First-principles data

## CoVO4 in #65
PBE results
D(E) averaged from about 0.4 eV below to about 0.4 eV above E_F: 0.508 states/eV per atom

## TiTaGeSi3 in #21, biaxial ε_∥ = -4.5%, (010) plane
LDA results
D(E) averaged from about 0.4 eV below to about 0.4 eV above E_F: 0.305 states/eV per atom

## Hf4Co7Ge6 in Im-3m, +3% shear strain between [110] and [001]
PBE results
D(E) averaged from about 0.4 eV below to about 0.4 eV above E_F: 0.447 states/eV per atom

## Ti3ZrNb2N6 in #156, pressure: 4 GPa
r²SCAN results
D(E) averaged from about 0.4 eV below to about 0.4 eV above E_F: 0.413 states/eV per atom

## SnSi3 in Cm
PBEsol results
D(E) averaged from about 0.4 eV below to about 0.4 eV above E_F: 0.151 states/eV per atom

## NbW2MoSe8 in #156, pressure: 4 GPa
LDA results
D(E) averaged from about 0.4 eV below to about 0.4 eV above E_F: 0.220 states/eV per atom

## Ni6AuCu2Sn3 in #71, ε_biax = +2% in the (100) plane, all other strains zero
PBEsol results
D(E) averaged from about 0.4 eV below to about 0.4 eV above E_F: 0.566 states/eV per atom
strain energy E_s: 11.69 meV per atom
direction-averaged in-plane stress σ_ip (positive for tension): 6.766 GPa

## TiFe6Ge6 in #191
optB88-vdW results
D(E) averaged from about 0.4 eV below to about 0.4 eV above E_F: 0.991 states/eV per atom
DOS spin polarization near E_F: -26.89 %
maximum local spin moment: 1.565 μ_B
observed: ordered moment 1.68 μB (for Fe, 2 K, powder neutron diffraction)

## BiAsS2 in #156, at the lattice parameters of BiAsSe2
PBE+D3(BJ) results
D(E) averaged from about 0.4 eV below to about 0.4 eV above E_F: 0.131 states/eV per atom

## SnReO5 in #38
LDA results
remark: doubtful
D(E) averaged from about 0.4 eV below to about 0.4 eV above E_F: 0.352 states/eV per atom

## Zr3Al3C5 in #194, pressure: 1.5 GPa
PBEsol results
D(E) averaged from about 0.4 eV below to about 0.4 eV above E_F: 0.094 states/eV per atom

## SbGa7PAs7 in Cm
PBE results
D(E) averaged from about 0.4 eV below to about 0.4 eV above E_F: 0.102 states/eV per atom

## YB12 in Fm-3m
PBEsol results
remark: doubtful
D(E) averaged from about 0.4 eV below to about 0.4 eV above E_F: 0.075 states/eV per atom

## PbSi5C4Ge2 in #156
GFN1-xTB (tight binding) results
D(E) averaged from about 0.4 eV below to about 0.4 eV above E_F: 0.354 states/eV per atom

## BaNbIr6Si4 in #191
LDA results
remark: doubtful
D(E) averaged from about 0.4 eV below to about 0.4 eV above E_F: 0.613 states/eV per atom

## Al4ZrC4 in #164, -2% axial strain in the [1-100] direction
PBE results
D(E) averaged from about 0.4 eV below to about 0.4 eV above E_F: 0.118 states/eV per atom
strain energy E_s: 4.615 meV per atom
uniaxial normal stress (compression negative): -6.104 GPa

## ordered Ta0.5Nb0.5C in #156
PBEsol results
D(E) averaged from about 0.4 eV below to about 0.4 eV above E_F: 0.326 states/eV per atom
energy difference ΔE with respect to the P-3m1 phase: -1.74 meV per atom

## chromium diantimonide (CrSb2) in #34
revTPSS results
D(E) averaged from about 0.4 eV below to about 0.4 eV above E_F: 0.298 states/eV per atom
maximum local spin moment: 2.606 μ_B
observed: CrSb2 (marcasite, Pnnm): ordered moment 1.94 μB (for Cr, neutron diffraction)

## TiZr3Se4Te4 in #156
LDA results
D(E) averaged from about 0.4 eV below to about 0.4 eV above E_F: 0.322 states/eV per atom

## Ta2InSnS4 in #187, uniaxially strained by +1.5% along [0001], zero transverse strain
PBEsol results
D(E) averaged from about 0.4 eV below to about 0.4 eV above E_F: 0.356 states/eV per atom
strain energy E_s: 2.097 meV per atom
uniaxial normal stress (compression negative): 2.185 GPa

## ordered Si1.5Ge0.5C in #8
r²SCAN results
D(E) averaged from about 0.4 eV below to about 0.4 eV above E_F: 0.143 states/eV per atom

## SnPb5C4Ge2 in P3m1, at 2 GPa
LAK results
D(E) averaged from about 0.4 eV below to about 0.4 eV above E_F: 0.212 states/eV per atom

## TaTiN2 in P-6
PBE results
D(E) averaged from about 0.4 eV below to about 0.4 eV above E_F: 0.362 states/eV per atom

## VCo2PtSi2 in #11
PBE results
D(E) averaged from about 0.4 eV below to about 0.4 eV above E_F: 0.870 states/eV per atom